Computed values

With DFT (PBEsol), we obtain for Zn₂HfGeO₆ (space group R3) an E_form of -2.2 eV/atom.
Calculations on the Ti₄Al₂CN(101̄0) surface (space group P3̄m1) (7.8 Å film) with DFT (PBEsol) yield a surface energy σ of 2.8 J m⁻².
With DFT (PBEsol), we obtain for a neutral Co antisite on the In site in shandite-type Co₃InSnS₂ (28-atom cell, from the pure elements) a defect formation energy of 3.0 eV.
In experiments on AlSb (F-43m), the band gap is 1.6 eV. With DFT (PBEsol), we obtain for B3 aluminum antimonide a theoretical bandgap of 1.1 eV.